Q: What does DFT-HSE06 give for the Cd_Zn× defect (next to 4 S) in Cd₅Zn₂S₆Se [R3m, No. 160] (42-site supercell)?
A: The calculated widest band gap in the vicinity of the Fermi level is 2.144 eV and the calculated ε(lowest unoccupied) − ε(highest occupied) is 2.144 eV.

Q: What does HSEsol give for Bi substituting for As in Th3As4 [I-43d] (12.5% Bi)?
A: The calculated widest band gap in the vicinity of the Fermi level is 0.375 eV and the calculated ε(lowest unoccupied) − ε(highest occupied) is 0.375 eV.
Experimentally, undoped Th3As4 (I-43d) has a band gap of 0.43 eV (experimental value quoted from the Gmelin handbook).

Q: What does AM05 give for the I_Cl defect in Cs₂AgAuCl₂Br₄ [I4/mmm, No. 139] (1 out of 8)?
A: The calculated widest band gap in the vicinity of the Fermi level is 1.524 eV and the calculated ε(lowest unoccupied) − ε(highest occupied) is 0.551 eV.

Task: estimate the mTASK result for the Ir_V defect in Mg₃V₂O₈ (magnesium orthovanadate) [Cmce, No. 64] (1 out of 4) (remark: doubtful).
Answer: calculated widest band gap in the vicinity of the Fermi level 1.994 eV
When undoped Mg3V2O8 (Cmce) is measured, the optical gap is 3.85 eV (fundamental absorption boundary, optical absorption).

Q: What does DFT-HSE06 give for Bi substituting for Si in Al2SiO5 [Pnnm] (1 in 4)?
A: The calculated widest band gap in the vicinity of the Fermi level is 2.830 eV, the calculated ε(lowest unoccupied) − ε(highest occupied) is 1.192 eV, the total spin magnetic moment of the cell is 1 μ_B and the maximum site-projected spin moment is 0.211 μ_B.
Experimentally, undoped Al2SiO5 (andalusite, Pnnm) has a band gap of 9.2 eV (300 K, normal-incidence specular reflectance).

Q: What does DFT-r2SCAN give for Pb₇SSe₄Te₂ [Fmm2, No. 42]?
A: The calculated widest band gap in the vicinity of the Fermi level is 0.549 eV and the calculated ε(lowest unoccupied) − ε(highest occupied) is 0.549 eV.

Task: estimate the DFT-PBEsol result for RbInMo₂O₈ (rubidium indium molybdate) [P-3m1, No. 164].
Answer: calculated widest band gap in the vicinity of the Fermi level 4.144 eV and calculated ε(lowest unoccupied) − ε(highest occupied) 4.144 eV

Q: What does rMS-RPBEl give for a neutral P vacancy in InAl3N3P [Pm] (32-atom cell)?
A: The calculated widest band gap in the vicinity of the Fermi level is 1.312 eV and the calculated ε(lowest unoccupied) − ε(highest occupied) is 0.000 eV.

Q: What does DFT-HSE06 give for the Bi_Cd defect in ilmenite cadmium metastannate (1 out of 8)?
A: The calculated widest band gap in the vicinity of the Fermi level is 2.329 eV and the calculated ε(lowest unoccupied) − ε(highest occupied) is 0.000 eV.
Experimentally, undoped CdSnO3 (ilmenite, R-3) has a band gap of 3.07 eV.

Task: estimate the DFT-PBEsol result for Cd substituting for Ga in Sr3Ga3Si2SbO14 [P321] (11.1% Cd).
Answer: calculated widest band gap in the vicinity of the Fermi level 3.028 eV and calculated ε(lowest unoccupied) − ε(highest occupied) 0.247 eV

Task: estimate the DD-r2SCANH result for the V_Ge× defect (5-fold site) in Zr₃Ge₃N₈ [Imm2, No. 44] (28-site supercell).
Answer: calculated widest band gap in the vicinity of the Fermi level 2.192 eV and calculated ε(lowest unoccupied) − ε(highest occupied) 2.192 eV

Q: What does DD-r2SCANH give for the S_Cl defect (12-fold site) in Ba₂SrCl₆ [P-62m, No. 189] (with 2.78% sulfur) (remark: doubtful)?
A: The calculated widest band gap in the vicinity of the Fermi level is 3.867 eV.

Task: estimate the LAK result for Mg₂SiTe₄ [I-42m, No. 121].
Answer: calculated widest band gap in the vicinity of the Fermi level 2.040 eV and calculated ε(lowest unoccupied) − ε(highest occupied) 2.040 eV

Q: What does DFT-HSE06 give for fergusonite YNbO4 [C2/c]?
A: The calculated widest band gap in the vicinity of the Fermi level is 5.225 eV and the calculated ε(lowest unoccupied) − ε(highest occupied) is 5.225 eV.
Experiment gives YNbO4 (C2/c) a band gap of 4.1 eV (powder, absorption edge and luminescence excitation).

Task: estimate the MVS result for the V_Sr× defect in Rb₂SrCaAs₂ [P-4m2, No. 115] (24-site supercell).
Answer: calculated widest band gap in the vicinity of the Fermi level 1.565 eV and calculated ε(lowest unoccupied) − ε(highest occupied) 0.000 eV

Q: What does HSEsol give for the Ge_Si defect in CdI2-type silicon(IV) sulfide (1 out of 9)?
A: The calculated widest band gap in the vicinity of the Fermi level is 1.938 eV and the calculated ε(lowest unoccupied) − ε(highest occupied) is 1.938 eV.

Q: What does DFT-r2SCAN give for a nanosheet of Sb₄Se₃Te₃?
A: The calculated widest band gap in the vicinity of the Fermi level is 0.777 eV and the calculated ε(lowest unoccupied) − ε(highest occupied) is 0.777 eV.

Task: estimate the DFT-HSE06 result for the Sn_Zn defect (site 3 of 4) in MgZn₂O₃ [Amm2, No. 38] (1 out of 8).
Answer: calculated widest band gap in the vicinity of the Fermi level 1.470 eV and calculated ε(lowest unoccupied) − ε(highest occupied) 1.470 eV
In experiments on MgZn2O3 (alloy, P63mc), the band gap is 3.99 eV (film, optical transmission).

Q: What does DFT-HSE06 give for a neutral I-on-Br antisite in KIBr2 [R-3m] (28-atom cell)?
A: The calculated widest band gap in the vicinity of the Fermi level is 2.782 eV and the calculated ε(lowest unoccupied) − ε(highest occupied) is 2.782 eV.

Task: estimate the evGW@r2SCAN result for Pb substituting for Sn in Mg3SnSe4 [I-42m] (1 in 5).
Answer: calculated widest band gap in the vicinity of the Fermi level 2.176 eV and calculated ε(lowest unoccupied) − ε(highest occupied) 2.176 eV

Task: estimate the GW (G₀W₀@PBE) result for CsSrF₃ (cesium strontium trifluoride) [R-3c, No. 167].
Answer: calculated widest band gap in the vicinity of the Fermi level 9.568 eV and calculated ε(lowest unoccupied) − ε(highest occupied) 9.568 eV

Task: estimate the DFT-HSE06 result for the Se_In× defect (site 1 of 3) in a sheet of In₇GaSe₈ (32-site supercell) (remark: doubtful).
Answer: calculated widest band gap in the vicinity of the Fermi level 1.215 eV

Q: What does SCAN+rVV10 give for the V_O× defect (site 2 of 3) in KCr₃O₈ [P-1, No. 2] (36-site supercell)?
A: The calculated widest band gap in the vicinity of the Fermi level is 0.579 eV and the calculated ε(lowest unoccupied) − ε(highest occupied) is 0.579 eV.

Q: What does PBE0 give for In₄NAs₃ [P-4m2, No. 115] (remark: doubtful: the k-mesh, or the interpolation on it, may be too coarse)?
A: The calculated widest band gap in the vicinity of the Fermi level is 0.423 eV and the calculated ε(lowest unoccupied) − ε(highest occupied) is 0.423 eV.

Task: estimate the HSEsol result for Ga₂Al₂AsSb₃ [P1, No. 1].
Answer: calculated widest band gap in the vicinity of the Fermi level 0.978 eV and calculated ε(lowest unoccupied) − ε(highest occupied) 0.978 eV

Task: estimate the DD-RSH-CAM result for the V_Hg× defect (site 2 of 3) in CrHg₅O₆ [C2/c, No. 15] (24-site supercell).
Answer: calculated widest band gap in the vicinity of the Fermi level 1.995 eV and calculated ε(lowest unoccupied) − ε(highest occupied) 1.995 eV

Task: estimate the optB88-vdW result for chalcopyrite cadmium tin diphosphide [I-42d, No. 122].
Answer: calculated widest band gap in the vicinity of the Fermi level 0.451 eV and calculated ε(lowest unoccupied) − ε(highest occupied) 0.451 eV
Experimentally, it has a band gap of 1.2 eV.

Q: What does DFT-PBEsol give for the Pb_Mg defect in CaTi2O4-type magnesium aluminium oxide (1 out of 6)?
A: The calculated widest band gap in the vicinity of the Fermi level is 3.088 eV and the calculated ε(lowest unoccupied) − ε(highest occupied) is 3.088 eV.

Q: What does DFT-HSE06 give for the As_C defect (site 2 of 2) in Y₂C₃N₆ [C2/m, No. 12] (1 out of 9)?
A: The calculated widest band gap in the vicinity of the Fermi level is 1.566 eV, the calculated ε(lowest unoccupied) − ε(highest occupied) is 1.566 eV, the total spin magnetic moment of the cell is 1 μ_B and the maximum site-projected spin moment is 0.267 μ_B.

Task: estimate the DFT-r2SCAN result for the Mg_Si× defect (site 2 of 3) in Mg₃GeSi₄N₈ [C2, No. 5] (32-site supercell).
Answer: calculated widest band gap in the vicinity of the Fermi level 1.029 eV and calculated ε(lowest unoccupied) − ε(highest occupied) 1.029 eV

Q: What does r2SCANh give for the Pd_B defect in c-boron nitride (1 out of 27) (remark: doubtful: the moment doesn't fit the electron count, so bands are partly filled on this k-mesh)?
A: The calculated widest band gap in the vicinity of the Fermi level is 2.443 eV, the calculated ε(lowest unoccupied) − ε(highest occupied) is 0.000 eV, the total spin magnetic moment of the cell is 1.25 μ_B and the maximum site-projected spin moment is 0.564 μ_B.
As measured, undoped BN (cubic, F-43m) has a band gap of 6.0 eV (uncertainty 0.5 eV, X-ray emission spectra).

Q: What does evGW0@r2SCAN give for Sr substituting for Ba in BaMgLaRuO6 [I-4] (1 in 4) (remark: not the ground state)?
A: The calculated widest band gap in the vicinity of the Fermi level is 2.374 eV and the calculated ε(lowest unoccupied) − ε(highest occupied) is 2.374 eV.